{"formula": "SrFe2Al2O6", "sg": "#108", "xc": "PBE+U", "maximum site-projected spin moment [Bohr magnetons]": 3.740}
{"formula": "Mg2CdZn3S6", "sg": "#156", "xc": "HSE06@PBE", "computed E_g (direct) [eV]": 2.874}
{"formula": "Cd2SnMgO4", "sg": "Pmm2", "case": "+0.8% biaxial strain in the (001) plane", "xc": "rev-vdW-DF2", "computed E_g (direct) [eV]": 1.696}
{"formula": "InGa3Se3S", "sg": "#156", "xc": "PBE+D3(BJ)", "ΔE_f [eV atom⁻¹]": -0.56}
{"formula": "2H-copper(I) gallium oxide", "case": "+1.5% isotropic strain within the (0001) plane", "lab value": "unstrained CuGaO2 (R-3m): volume = 11.32 Å³/atom (diffraction)", "xc": "DFT-PBEsol", "volume per atom [Å³ per atom]": 11.2}
{"formula": "TaVO4", "sg": "P2/m", "xc": "DFT-HSE06", "remark": "not the ground state", "computed E_g [eV]": 1.99}
{"formula": "Al2TaNbO8", "sg": "#8", "case": "uniaxial strain ε = +2% along [100]", "xc": "PET-MAD-S 1.6 (machine-learned potential)", "elastic strain energy [meV atom⁻¹]": 2.611, "applied uniaxial stress (σ > 0 for tension) [GPa]": 3.397}
{"formula": "Sn3GeO8", "sg": "#12", "xc": "MACE-MPA-0+D3(BJ) (machine-learned potential)", "ΔE_f [eV atom⁻¹]": -1.90}